Computed values

With PET-OMat-S (machine-learned potential), we obtain for Cu6NBr3 (Fm-3m, cubic) a G_VRH of 5.72 GPa, an E_Hill of 16.59 GPa, a second-order elastic constant C11 of 73.78 GPa, a second-order elastic constant C12 of 45.01 GPa, a second-order elastic constant C44 of 2.74 GPa and a Poisson's ratio ν_H in the Hill approximation of 0.449.
Calculations on rutile-type IrO2 (uniaxially strained by -2% along [001]) with LDA yield a volume of 10.2 Å3/atom. In the lab, unstrained IrO2 (P42/mnm) shows a volume of 10.68 Å³/atom (diffraction).
With PBEsol, we obtain for MgGeO3 (C2/m) (+1.5% biaxial strain in the (001) plane) an effective mass of electrons of 0.31 m_e.
Calculations on ordered In0.75Ga0.25N (R3m, rhombohedral) with PET-OMat-S (machine-learned potential) yield a volume of 15.0 Å3/atom.
Calculations on Nb4C3N (Pm-3m, cubic) (lattice fixed to that of Zr4C3N) with PBEsol yield a G_VRH of 137.0 GPa, an E_Hill of 323.1 GPa, a second-order elastic constant C11 of 359.7 GPa, a second-order elastic constant C12 of 71.66 GPa and a second-order elastic constant C44 of 132.6 GPa.
With GFN1-xTB (tight binding), we obtain for Bi5Sb3Te12 (Pm) (remark: doubtful: it relaxed to a cell whose proportions differ from the given one's by over 8%) a G_VRH of 28.61 GPa, an E_Hill of 73.87 GPa, a Poisson's ratio ν_H in the Hill approximation of 0.291, a v_L (polycrystal) of 3.335 km s⁻¹, a polycrystalline transverse sound velocity of 1.810 km s⁻¹ and a θ_D^el of 198.1 K.
Calculations on LiBO2 (I-42d) (-1.5% uniaxial strain along [001], other dimensions held) with PBEsol (remark: doubtful: the pseudopotential, basis or grid may have caused an error) yield a lowest zone-center optical phonon frequency (negative if imaginary) of 299.0 cm-1.
With PBE, we obtain for BiTaSe4 (Cmmm, orthorhombic) a calculated E_gap of 0.00 eV.
With PBEsol, we obtain for Hg2Mn3O8 (C2/m, monoclinic) a magnetic moment per atom of 0.69 μB/atom.
With PBEsol, we obtain for δ-NbN a DOS within ~0.2 eV of E_F of 0.453 states/eV per atom and an avg. Fermi velocity v_F of 8.715 10⁵ m/s.
Calculations on cubic ZnS with PBEsol+D3 yield a volume of 18.7 Å3/atom. When it is measured, the volume is 20.51 Å³/atom (diffraction).
With PBE, we obtain for Pt2Si (I4/mmm, tetragonal) (+2.4% (110) biaxial strain, out-of-plane dimension fixed) (remark: without LO-TO splitting) an ω_max(Γ) of 281 cm-1.
Calculations on NaMn7O12 (Im-3, cubic) with PBE+U yield a unit cell dimension a of 7.435 Å. In experiments on it, a = 7.308 Å (CaCu3Mn4O12 type).
Calculations on Cd6S2Se3Te (P31m, trigonal) with PBE+D3 yield an effective mass of electrons of 0.08 m_e.
Calculations on HfSSe (P3m1, trigonal) ((0001) plane strained biaxially by +0.5%) with HSE06 yield a calculated minimum vertical band gap of 2.407 eV.
Calculations on ordered Si0.5Ge0.5 (Imm2, orthorhombic) with LDA yield a G_VRH of 61.46 GPa and an E_Hill of 148.8 GPa.
Calculations on zinc-blende InP (F-43m) with PBEsol (remark: doubtful) yield a one-third of the trace of the high-frequency dielectric tensor of 12.30 and a n_∞ (orientational average) of 3.507. Measurements on it find an electronic permittivity of 9.52 (300 K) and a refractive index of 3.1 (at 4000 nm).
Calculations on FePtNi2 (Pmm2, orthorhombic) with LAK yield a DOS within ~0.4 eV of E_F of 0.525 states/eV per atom, a spin polarisation of the electronic states near the Fermi level of -52.21 % and a largest on-site spin moment of 3.428 μ_B.
With RPBE+SOC, we obtain for RhAl3 (P4/mmm) a calculated E_gap of 0.00 eV.
Calculations on TlInSeTe (Ima2) (+2% biaxial strain in the (010) plane, other dimensions held) with rSCAN yield a calculated E_gap of 0.86 eV.
With PBE+D3(BJ), we obtain for WTaS3Se (P3m1) a ΔH_f of -0.95 eV per atom.
With PBE, we obtain for TiO2(B) (uniaxially strained by +2.4% along [010]) a calculated E_gap of 2.63 eV. Experimentally, TiO2 (TiO2 (B), C2/m) has a band gap of 3.0 eV (n-type).
With PBE, we obtain for Rb2AuInBr6 (Fm-3m) (on the lattice of Rb2AuInI6) (remark: doubtful) an average nearest-neighbor distance of 3.160 Å.
With PET-OMat-S (machine-learned potential), we obtain for ordered Sn0.5Ge0.4Si0.1 (Cm, monoclinic) a volume of 29.4 Å3/atom.